Calculated properties

- intermetallic Ca$_3$InSn$_3$ in #2: r2SCAN+rVV10 average volume per atom 28.9 Å3/atom
- intermetallic Ru$_2$Sn$_3$ in #121: DFT-r2SCAN average volume per atom 23.3 Å3/atom; vs lab value: Ru2Sn3 (P-4c2): volume 18.88 Å³/atom (diffraction)
- Y2Ti3O8Cl2 in Pbcn: DFT-r2SCAN average volume per atom 13.8 Å3/atom
- Na2IrO3 in C2/m: DFT-r2SCAN average volume per atom 11.3 Å3/atom
- ErAgPb in P-62m: DFT-r2SCAN average volume per atom 24.0 Å3/atom
- MgBa$_2$AsP in #36: DFT-r2SCAN average volume per atom 31.6 Å3/atom
- ZrSe$_2$S in #11: r2SCAN+rVV10 average volume per atom 22.8 Å3/atom
- C-type Lu$_2$Si$_2$O$_7$: DFT-HSE06 average volume per atom 12.6 Å3/atom; vs lab value: volume 12.51 Å³/atom (293 K, diffraction)
- intermetallic Zr$_{63}$Ru in #229: DFT-r2SCAN average volume per atom 23.0 Å3/atom
- indium tin telluride InSnTe$_2$ in #166: r2SCAN+rVV10 average volume per atom 30.6 Å3/atom
- BaSb$_2$O$_6$ in #162: r2SCAN+rVV10 average volume per atom 15.6 Å3/atom; vs lab value: volume 15.59 Å³/atom (294 K, diffraction)
- La4IrTe3 in Cmmm: r2SCAN+rVV10 average volume per atom 32.5 Å3/atom
- Sn$_3$GeTe$_4$ in #221: r2SCAN+rVV10 average volume per atom 30.4 Å3/atom
- intermetallic Nb$_5$W$_4$ in #139: DFT-r2SCAN average volume per atom 16.9 Å3/atom
- V12O29 in C2/m: r2SCAN+U average volume per atom 12.2 Å3/atom
- tantalum ruthenium zinc carbide Ta$_8$Ru$_{32}$Zn$_{24}$C in #107, spin-unpolarized: DFT-r2SCAN average volume per atom 13.8 Å3/atom